DFT results

crystal & symmetry & system & method & remark & result & experimental value \\
\hline
SnNbCa2O6 & P4/mmm, #123 & on the lattice of Sr2NbSnO6 & DFT (r2SCAN) & - & near-Fermi-level density of states (DOS, window half-width ≈ 0.2 eV) 0.333 states/eV per atom & - \\
TiCrCuS4 & Imma, #74 & +1% biaxial strain in the (100) plane & MACE-MPA-0 (machine-learned potential) & - & energy difference ΔE with respect to the unstrained lattice 1.827 meV atom⁻¹; average in-plane stress (σxx + σyy)/2 (tensile > 0) 1.642 GPa & - \\
In4P3As & P3m1 & - & GFN1-xTB (tight binding) & - & compression modulus 64 GPa & - \\
Nb2Ta3C5 & R3m & - & AM05 & - & theoretical band gap Eg 0.0 eV & - \\
PtIrSi2 & Pmn21 & +1% biaxial strain in the (001) plane & DFT-LDA & - & cell volume per atom 15 Å3/atom & - \\
alpha-alumina & R-3c, #167 & - & DFT (r2SCAN) & - & cell volume per atom 8 Å3/atom & volume = 8.48 Å³/atom (diffraction) \\
Ti2ZrHf2N5 & Imm2, #44 & -1.6% biaxial strain in the (100) plane & MACE-MPA-0 (machine-learned potential) & - & cell volume per atom 11 Å3/atom & - \\
Mo2HfN3 & P-6m2, #187 & - & MACE-MPA-0 (machine-learned potential) & without LO-TO splitting & ω_max(Γ) 567 cm^-1 & - \\
Ag3Ni2Sr & P6/mmm, #191 & -1% biaxial strain in the (0001) plane & DFT (PBEsol) & - & out-of-plane strain ε⊥ for the (0001) orientation 0.756 % & - \\
TaVO4 & Cmmm, #65 & - & DFT (PBEsol) & - & longest Ta bond length in the first coordination shell 1.999 Å & - \\
Hf2Si3C5 & P3m1, #156 & +2% biaxial strain in the (11-20) plane & DFT (PBEsol) & without LO-TO splitting & ω_max(Γ) 836 cm^-1 & - \\
AlRuCo & F-43m, #216 & - & DFT (PBEsol) & - & cell volume per atom 15 Å3/atom & - \\
MoWN2 & P-3m1, #164 & +2.4% biaxial strain in the (10-10) plane & MACE-MPA-0 (machine-learned potential) & - & cell volume per atom 10 Å3/atom & - \\
CuNaCl2 & R-3m, #166 & on the lattice of NaCuBr2 & DFT-LDA & doubtful & mh* (harmonic average over directions) 2.204 m_0 & - \\
delta-TiH2 & Fm-3m & at 3 GPa & rev-vdW-DF2 & - & near-Fermi-level density of states (DOS, window half-width ≈ 0.2 eV) 0.570 states/eV per atom; avg. Fermi velocity vF 1.936 10⁵ m/s & - \\
Sn2PdAg5 & Pmm2, #25 & - & DFT (PBE) & - & lowest q = 0 optical phonon frequency ν_opt (minus sign if imaginary) 47.37 cm^-1 & - \\